First-principles data

optB88-vdW predicts that TiAs [#225] (-4.5% biaxial strain in the (001) plane, other dimensions held) has a computed Eg of 0.00 eV. When unstrained TiAs (P63/mmc) is measured, the band gap is 0 eV (metallic, no gap).